DFT results

Within DFT (PBEsol), SnGeO₄ (P2₁/c) is found to have an a-axis length of 5.475 angstrom, a b-axis lattice constant of 4.633 angstrom, a lattice parameter c of 5.482 angstrom, a mass per unit volume of 6.584 g/cm^3, an average distance from each atom to its closest neighbor of 1.922 angstrom and a conventional unit cell angle β of 112.1 degrees.
Mo(0 0 1) (t_film = 11.0 Å) was studied in RPBE, where its electron work function equals 3.75 eV. Experiment gives it a work function of 4.53 eV (bcc, single crystal, (001) face).
PdNiTe₄(0 1 0) (C2/m) (t_film = 4.0 Å) was studied in DFT (PBE), where its electron work function equals 4.26 eV.
Within PBE+D3(BJ), delta-GaSe is found to have an electron effective mass m* of 0.11 m_0. In the lab, GaSe (phase not stated) shows an electron mass of 0.5 m_e (in the basal plane).
zinc-blende GaSb (F-43m) was studied in DFT (PBEsol), where its volume per atom equals 28.6 A^3/atom.
A neutral Ir-on-Y antisite defect (Ir_Y) in C15 YIr₂ (Fd3̄m) (yttrium-rich, 24 atoms/cell) was studied in DFT (PBEsol), where its E_f equals 5.01 eV.
Within DFT (PBEsol), CuInSe₂(112̄0) (P3m1) (t_film = 6.1 Å) is found to have an E_surf of 0.34 J m-2.
Within DFT (PBEsol), the (100) surface of SnSi2Ge3 (I-4m2) (4.0 Å film, hydrogen-capped) is found to have an IP of 4.67 eV.
Hf₃CN₂ (P3̄m1) was studied in DFT (PBE), where its volume per atom equals 12.0 A^3/atom.
SrSbP (P4/nmm) was studied in DFT (LDA) (remark: doubtful), where its average DOS within approximately ±0.4 eV of the Fermi level equals 0.237 states/eV per atom.
A neutral Sn vacancy (V_Sn) in SnSiO₄ (Pc) (24-atom supercell) was studied in DFT (r2SCAN), where its mean radial displacement of the defect's first coordination shell (positive outward) equals 0.144 angstrom and its maximum change in position of a host atom equals 1.283 angstrom.
Within DFT (LDA), the (11-20) surface of InAlPAs (R3m) (4.0 Å film) is found to have an E_surf of 0.65 J m-2.
Within DFT (LDA), In₃P₂Sb(112̄0) (P3m1) (t_film = 8.6 Å) is found to have a computed band gap Eg of 1.00 eV.
Within DFT (LDA), an atomically thin sheet of AlSb (R3̄m) (1L) is found to have an average DOS within approximately ±0.2 eV of the Fermi level of 0.457 states/eV per atom.
Within TPSS, NaCl is found to have a volume per atom of 22.9 A^3/atom. As measured, it has a volume of 22.43 Å³/atom (298 K, diffraction).
Within DFT (r2SCAN), TiCoCuAl (Pmm2) is found to have an average DOS within approximately ±0.2 eV of the Fermi level of 0.713 states/eV per atom and an average vF of 3.306 10⁵ m/s.
The (001) surface of LiAlO2 (P41212) (4.7 Å film) was studied in PW91 (remark: doubtful: it includes the strain energy of another functional's geometry), where its E_surf equals 1.80 J m-2.
Within DFT (PBEsol), Li substituting for Zn in Mg2ZnO3 (P-3m1) (1 in 4) is found to have a computed largest Eg near the Fermi energy of 3.554 eV and a computed highest occupied to lowest unoccupied eigenvalue gap of 0.000 eV.
Within HSEsol, PbSnCl₄ (Pmn2₁) is found to have a computed band gap Eg of 4.00 eV.
Within DFT (PBEsol), CrB-type ZrNi(0 1 0) (t_film = 19.7 Å) is found to have an electron work function of 3.65 eV.
MgZn2O3 (P63mc) was studied in mBJ, where its computed largest Eg near the Fermi energy equals 3.120 eV and its computed highest occupied to lowest unoccupied eigenvalue gap equals 3.120 eV. As measured, MgZn2O3 (alloy, P63mc) has a band gap of 3.99 eV (film, optical transmission).
Within DFT (LDA), a neutral W vacancy (V_W) in NbW₂Mo (C2/m) (32-site supercell, all Δμ = 0 relative to the elemental phases) (remark: doubtful: it includes the strain energy of another functional's geometry) is found to have an E_f of 4.59 eV.
InAlO₃(112̄0) (R3m) (t_film = 9.7 Å) was studied in HSE06@PBE, where its computed Eg^dir equals 3.015 eV.
A neutral Hf-on-Zr antisite defect (Hf_Zr) (site 1 of 2) in HfZr₃O₈ (Amm2) (24-site supercell, all Δμ = 0 relative to the elemental phases) was studied in DFT (r2SCAN) (remark: doubtful), where its E_f equals -0.31 eV.